First-principles data

compound; symmetry; case; method; remark; mean atomic volume [Å³/atom]; experiment
Cu₉Pd₂Pt; P4/mmm, No. 123; uniaxial strain ε = -1% along [100]; DFT (PBEsol); -; 12.2; -
chalcopyrite As₂MgSi; -; ε_biax = -3% in the (100) plane; DFT (PBEsol); -; 22.7; -
Al₂Cu₂IrPt; Fmm2, No. 42; -; HSE06 hybrid DFT; -; 14.5; -
PdAu; R-3m; -; r2SCAN meta-GGA; -; 16.2; -
AgAl₂CuSe₄; Amm2, No. 38; -; HSE06 hybrid DFT; -; 23.3; -
IrPt₅; C2/m, No. 12; at 8 GPa; PET-MAD-S 1.6 (machine-learned potential); -; 14.7; -
hcp Al; -; -; OFR2; doubtful: the k-mesh, or the interpolation on it, may be too coarse; 15.9; Al (Fm-3m): volume = 16.60 Å³/atom (diffraction)
Hg₄SeTe₄Zn; R3m, No. 160; -; Stillinger-Weber (force field); -; 31.4; -
Hg₂MgSe₆Zn₃; Pmm2, No. 25; -; HSE06 hybrid DFT; -; 25.7; -
FeO₄Sb; I4₁md, No. 109; -; r2SCAN meta-GGA; -; 10.8; -
W8SiC3; R-3m; -; rMS-RPBEl; -; 13.3; -
Co₂Mg₃Sc₂; C2/m, No. 12; uniaxial strain ε = -2.4% along [001]; DFT (PBEsol); -; 17.9; -
Nb3Co2NiSi3; P3m1; -; SevenNet-l3i5 (machine-learned potential); -; 15.3; -
CS₂; Pbcn, No. 60; at 1.5 GPa; DFT-LDA; -; 20.1; -
CdS; R3m, No. 160; at 4.5 GPa; DFT (PBEsol); -; 23.2; CdS (F-43m) at ambient pressure: volume = 24.81 Å³/atom (diffraction)
Fe₂InNb₂; P4/mbm, No. 127; -; DFT (PBEsol); -; 14.9; -